Q: What does vdW-DF-cx give for TaTiVN3 (P3)?
A: The density of states within about 0.4 eV of the Fermi level is 0.305 states/eV per atom.

Q: What does MACE-MPA-0 (machine-learned potential) give for HfN4TiZr2 (#65)?
A: The formation energy is -1.7 eV/atom.

Task: estimate the optB88-vdW result for Li2Pb (#63).
Answer: density of states within about 0.2 eV of the Fermi level 0.260 states/eV per atom

Task: estimate the HSE03 result for B2InNSb2 (#8) (remark: doubtful).
Answer: density of states within about 0.2 eV of the Fermi level 0.170 states/eV per atom

Task: estimate the PET-OMat-S (machine-learned potential) result for PtSi4C4Sn (P3m1).
Answer: shear modulus (Hill average) 65.06 GPa, Young's modulus (Hill average) 171.7 GPa, elastic constant C11 277.7 GPa, elastic constant C12 86.53 GPa, elastic constant C13 76.12 GPa and elastic constant C33 410.4 GPa

Q: What does r2SCAN give for MoSi2-type AlAu2 (+1% (110) biaxial strain)?
A: The lattice constant a is 3.341 Å, the lattice constant c is 8.880 Å, the density is 14.11 g/cm³, the mean distance to the nearest neighbour is 2.714 Å, the shortest distance from Al to its first shell of neighbours is 2.714 Å and the longest distance from Al to its first shell of neighbours is 3.341 Å.

Task: estimate the r²SCAN-L result for C2LaNY2 (#164).
Answer: density of states within about 0.2 eV of the Fermi level 1.067 states/eV per atom

Task: estimate the r2SCAN result for C2ScY3 (#166).
Answer: formation energy -0.5 eV/atom

Q: What does rVV10 give for MoPdZn2 (#123)?
A: The formation energy is -0.1 eV/atom.

Task: estimate the PET-OMat-S (machine-learned potential) result for RbRhTe2 (R-3m).
Answer: volume 30 Å³/atom

Task: estimate the HSE06 result for FeB-type SiTi (#62).
Answer: density of states within about 0.2 eV of the Fermi level 0.176 states/eV per atom

Task: estimate the r²SCAN+rVV10 result for WMoO4 (R3m).
Answer: lowest optical phonon at the zone centre (negative if imaginary) 29.64 cm⁻¹

Q: What does r2SCAN give for MgZn3S4 (Amm2)?
A: The formation energy is -1.2 eV/atom.

Q: What does r²SCAN-L give for AlInPd2 (#123)?
A: The computed band gap is 0.0 eV.

Q: What does PBEsol give for Ca6OSSi2 (#12) (remark: doubtful)?
A: The static dielectric constant is 29.

Task: estimate the PET-OMat-S (machine-learned potential) result for GeIn2S (#166).
Answer: volume 23 Å³/atom

Q: What does DD-RSH-CAM give for AlIn2N4Sc (#65) (-3% [001] uniaxial strain, lateral dimensions fixed)?
A: The computed smallest direct gap is 2.431 eV.

Q: What does SCAN+rVV10 give for Au2MgYZn2 (#164)?
A: The density of states within about 0.2 eV of the Fermi level is 0.391 states/eV per atom.

Task: estimate the PBEsol result for Mg2Hg4SeS5 (Cm).
Answer: bulk modulus 57 GPa

Q: What does r2SCAN give for SC16 AlAs?
A: The computed band gap is 0.8 eV.
Measurements on AlAs (zincblende, F-43m) find a band gap of 2.15 eV (300 K, indirect, excitonic gap, photoluminescence).

Q: What does CAM-B3LYP give for Be2Cd2S3Se (#38) (P = 7.5 GPa)?
A: The computed band gap is 5.5 eV.

Task: estimate the GW (G0W0@r²SCAN) result for Mg2Cd2Se3Te (Pm).
Answer: computed band gap 2.3 eV

Task: estimate the MS2 result for AsBa2O6Y (#225) (remark: doubtful: it includes the strain energy of another functional's geometry).
Answer: formation energy -2.8 eV/atom

Task: estimate the HSE06+D3 result for F3Sb (#40) (P = 1.5 GPa) (remark: doubtful: two programs disagree under rVV10).
Answer: lattice constant a 7.050 Å and change in volume -6.660 %
When F3Sb (Ama2) is measured, a = 7.26, b = 7.46, c = 4.95 Å (diffraction, on the paper's own axes).

Q: What does r²SCAN+D3(BJ)-ATM give for MgO6SiY2 (#87) (remark: doubtful: it includes the strain energy of another functional's geometry)?
A: The formation energy is -3.5 eV/atom.

Q: What does r²SCAN+rVV10 give for W3TaSe4Te4 (Pmm2)?
A: The lowest optical phonon at the zone centre (negative if imaginary) is 20.27 cm⁻¹.

Task: estimate the r2SCAN result for NiPt3Ta6 (#38) (+1.5% (100) biaxial strain).
Answer: density of states within about 0.2 eV of the Fermi level 0.758 states/eV per atom, energy relative to the unstrained cell 8.475 meV/atom and mean in-plane stress, positive in tension 5.277 GPa

Q: What does PBEsol give for BaPtSi2Sn (#107)?
A: The transverse speed of sound in a polycrystal is 2.429 km/s and the elastic Debye temperature is 289.2 K.

Q: What does AM05 give for rutile GeO2 (#136) (remark: without LO-TO splitting)?
A: The highest zone-center phonon frequency is 808 cm-1.
Experimentally, it has a highest zone-centre phonon of 870 cm⁻¹ (rutile, single crystal, B2g, Raman).

Task: estimate the r2SCAN result for Ga3NAs2 (P3m1) (+2.4% biaxial strain in the (10-10) plane, other dimensions held).
Answer: density of states within about 0.2 eV of the Fermi level 0.086 states/eV per atom, energy relative to the unstrained cell 13.03 meV/atom and mean in-plane stress, positive in tension 4.355 GPa

Task: estimate the HSE06 result for LaMo2Si2C (P4/mmm).
Answer: lowest optical phonon at the zone centre (negative if imaginary) 130.5 cm⁻¹

Task: estimate the PBEsol result for CuS2Sc (#156).
Answer: volume 18 Å³/atom
In the lab, it shows a volume of 18.40 Å³/atom (diffraction).